## La-Sc-Mg compound La₄ScMg₃ in P4/mmm
DFT (r2SCAN) results
450 nm reflectance: 56 %
550 nm reflectance: 59 %
633 nm reflectance: 60 %
650 nm reflectance: 59 %

## Ag₄PbCl₆ (silver lead chloride) in Cm
r²SCAN+rVV10 results
VB1–VB2 splitting: 0.03 eV

## KCoCl3 in P63/mmc
r²SCAN+U shifted to the HSE06 gap results
direct absorption onset at α = 1 μm⁻¹: 4.42 eV
calculated blueshift of the absorption onset from the bandgap: 0.12 eV
direct absorption onset at α = 10 μm⁻¹: 5.28 eV
absorption coefficient at 589 nm from direct transitions: 0.00 per μm
ideal solar cell efficiency for a 0.5 μm thick absorber with direct absorption only: 0.0 %

## KU2O6 in F-43m
r²SCAN+U results
m*_DOS (electrons): 29 mₑ
effective density of states in the conduction band at 300 K: 3.9e+21 cm⁻³
energy of the next same-spin conduction band above the lowest conduction band: 0.29 eV
energy offset to the CBM of the other spin channel: 0.06 eV
hole DOS mass m_dh: 37 mₑ
valence-band effective DOS at 300 K: 5.7e+21 cm⁻³

## AgScGeS₃ in Pnma
DFT (r2SCAN) results
hole effective mass along [001]: 0.78 mₑ
m*_h,a: 1.1 mₑ
b-axis hole mass m_h,b: 2.6 mₑ

## InCrVCl₆ (indium chromium vanadium chloride) in P312
r²SCAN+U+rVV10 results
nearest-neighbour bond length d(Cr–Cl): 2.37 angstrom
nearest-neighbour bond length d(V–Cl): 2.48 angstrom
nearest-neighbour bond length d(In–Cl): 3.09 angstrom

## V-Mn-Al compound V₄Mn₅Al in P4/mmm
DFT (r2SCAN) results
nearest-neighbour bond length d(V–Mn): 2.54 angstrom
nearest-neighbour bond length d(Mn–Al): 2.64 angstrom

## Tl₂LaInCl₆ (thallium lanthanum indium chloride) in P2₁/c
r²SCAN+rVV10 results
electron occupation of the 6s subshell per thallium atom: 1.9
Tl 6s-band center vs. VBM (occupied states): -3.60 eV
electron occupation of the 6p subshell per thallium atom: 0.7
electron occupation of the 5d subshell per lanthanum atom: 1.5
electron occupation of the 4f subshell per lanthanum atom: 0.2
La 4f-band center vs. VBM (occupied states): -2.08 eV

## BiFeO3 in Pm
r²SCAN+U shifted to the HSE06 gap results
589 nm refractive index for polarization 37° off the c-axis: 2.34
real part of the refractive index for E ∥ b at 589 nm: 2.48
principal refractive index at 589 nm (41° from a): 2.50
expt.: BiFeO3 (rhombohedral 3m perovskite, R3c): refractive index 2.836 (film, 47 nm, at 800 nm, in the basal plane, spectroscopic ellipsometry)

## Ti-W-Zn compound Ti₂WZn in Fm-3m
DFT (r2SCAN) results
colour parameter L*: 80
redness (a*): 0.00
CIELAB yellow-blue coordinate b*: 3
C*: 3

## C₁₆H₃₂N₈O₄PtS₄ in P-1
r²SCAN+rVV10 results
electron effective mass: 14.00 mₑ

## IrCl₆F₂ in P2₁/c
r²SCAN+rVV10 results
hole DOS mass m_dh: 5.9 mₑ
valence-band effective DOS at 300 K: 3.6e+20 cm⁻³
spacing between the uppermost valence band and the next one of like spin: 0.00 eV

## Sr5Ga2Sn in I4/mcm
DFT (r2SCAN) results
ρ × λ (worst axis): 124 ×10⁻¹⁶ Ω m²
current spin polarisation P: 11 %

## Rb₂KTlF₄ (rubidium potassium thallium fluoride) in P2/m
DFT (r2SCAN) results
ΔE_f: -2.62 eV atom⁻¹

## Ca-Mg-Ag compound CaMg₃Ag₄ in P4/mmm
DFT (r2SCAN) results
plasma frequency: 6.80 eV
v_F,rms: 10.1 ×10⁵ m/s
ρλ: 11.1 ×10⁻¹⁶ Ω m²
lowest Drude plasma frequency: 6.75 eV
largest principal plasma frequency: 6.82 eV
resistivity scaling figure of merit ρλ for the best axis: 11.1 ×10⁻¹⁶ Ω m²

## Ni₇Ge₄ (nickel germanide) in Imm2
DFT (r2SCAN) results
remark: metallic, and in good metals electrons carry most of the heat
Pugh's ductility index (B/G): 2.98
speed of longitudinal sound waves: 5.43 km s⁻¹
transverse acoustic velocity: 2.62 km s⁻¹
average speed of sound: 2.94 km s⁻¹
θ_D: 382 K
κ_min: 1.1 W/(m K)